Crystal	Symmetry	System	Theory	Remark	Result	measured
LaScPtFeZn4	Amm2	-	r2SCAN+rVV10	-	net moment 0.27 μB/atom	-
tetragonal TiCoNiAl	P4_222	-	PET-OMat-S (machine-learned potential)	-	volume 12.7 Å³/atom	-
orthorhombic Ti2NbCo4Ge4	Immm	biaxially strained by +0.75% in the (010) plane	BEEF-vdW	-	theoretical band gap 0.00 eV	-
trigonal Ta2Pt3S6Se4	P3m1	-	rev-vdW-DF2	-	density of states within about 0.4 eV of the Fermi level 0.312 states/eV per atom	-
trigonal Zr3CrSe8	P-3m1	-	HSE	-	net moment 0.25 μB/atom	-
TaNb3P8	P1	-	GGA-PBEsol	-	theoretical band gap 0.00 eV	-
IrCuAl2	Cmme	-2.4% uniaxial strain along [010]	HSEsol	-	volume 12.9 Å³/atom	-
CdSb2	Pa-3	-	PET-MAD-S 1.6 (machine-learned potential)	-	volume 29.3 Å³/atom	-
tetragonal Ba2CoPtN	P4/mmm	-	revTPSS	not the ground state; doubtful: it includes the strain energy of another functional's geometry	energy of formation -0.38 eV/atom	-
PbFCl-type NdSF	-	-	r2SCAN+SOC	-	theoretical band gap 1.33 eV	optical gap 2.6 eV (tetragonal, PbFCl type, diffuse reflectance)
CdMoF6	R-3	-	HLE16	-	largest spin moment on one atom 1.951 μB	-
tetragonal BaLuTe2F	P4/mmm	-	r²SCAN	-	bulk modulus 51 GPa	-
Sn2SbTeSe3	C2	-	HSE	-	theoretical band gap 0.00 eV	-
sphalerite-type CdSe	-	biaxially strained by +1.6% in the (110) plane	GGA-PBEsol	-	mean electron mass 0.05 m_e	CdSe (F-43m): electron mass 0.119 m_e (film, doped, 10.5 nm, 4.2 K, cyclotron resonance)
tetragonal Mg2CdHgTe4	I-4	-	WC	doubtful: it includes the strain energy of another functional's geometry	energy of formation -0.54 eV/atom	-
orthorhombic Ti8Co3Cu	C222	-	EAM (force field)	doubtful: it relaxed to a cell whose proportions differ from the given one's by over 8%	volume 15.6 Å³/atom	-
orthorhombic Ta2FeCo2	Immm	-	PBEsol+DMFT	-	largest lasting moment of a d shell in the paramagnet 1.045 μB; largest instantaneous moment of a d shell 2.012 μB; mass enhancement of the quasiparticles 1.827	-
hexagonal Ni3Fe	P6_3/mmc	-	GGA-PBEsol	-	energy of formation -0.07 eV/atom	-
cubic IrSbTe	P2_13	biaxially strained by +1% in the (111) plane	HSE	-	theoretical band gap 1.23 eV	-
rhombohedral Na2O	R-3m	-	r²SCAN	-	volume 16.4 Å³/atom	Na2O (Fm-3m): volume 14.25 Å³/atom (diffraction)
rhombohedral ZrTiPd2Si2	R3m	biaxially strained by +0.8% in the (11-20) plane	HSE	-	volume 17.6 Å³/atom	-
ZrTaSn2S8	P2/m	+2.4% biaxial strain in the (100) plane	SCAN+rVV10	-	density of states within about 0.4 eV of the Fermi level 0.204 states/eV per atom; energy relative to the unstrained cell 5.765 meV/atom; mean in-plane stress, positive in tension 1.584 GPa	-
wolframite InNbO4	-	uniaxial strain ε = +1.5% along [010]	G0W0+BSE	doubtful: the step to a band edge, which was taken from another method's bands, may not hold here	median energy of the optical transitions 8.174 eV	-
tetragonal Pt4Co4Al	I4/mmm	-	DFT-LDA	-	lowest optical phonon at the zone centre (negative if imaginary) 97.56 cm⁻¹	-